DFT results

InBN2 [P3m1] by PET-OMAD-S (machine-learned potential) → volume 10 Å³ per atom
rhombohedral ruthenium cobalt nickel silicide (Ru₂Co₂NiSi₁₀) [R3m], +3% biaxial strain in the (0001) plane by r2SCAN meta-GGA → volume 14 Å³ per atom
hexagonal Y-Ga compound YGa₂ [P6/mmm] by r2SCAN meta-GGA → volume 21 Å³ per atom; vs lab value: volume = 21.05 Å³/atom (diffraction)
trigonal Co-Al compound Co₃Al [P3̄m1], -3% uniaxial strain along [11-20] by EAM (force field) → volume 11 Å³ per atom
rhombohedral Ta-Nb-Co compound TaNb₃Co₈ [R3m] by DFT (PBEsol) → volume 12 Å³ per atom
CuSbS2 [C2/m] by PET-MAD-S 1.6 (machine-learned potential) → volume 19 Å³ per atom; vs lab value: CuSbS2 (Pnma): volume = 20.70 Å³/atom (diffraction)
rhombohedral scandium ruthenium iron oxide (Sc₂RuFeO₆) [R3] by WC → volume 11 Å³ per atom
tetragonal niobium aluminum carbide (NbAlC₂) [P4/mmm] by TPSS → volume 11 Å³ per atom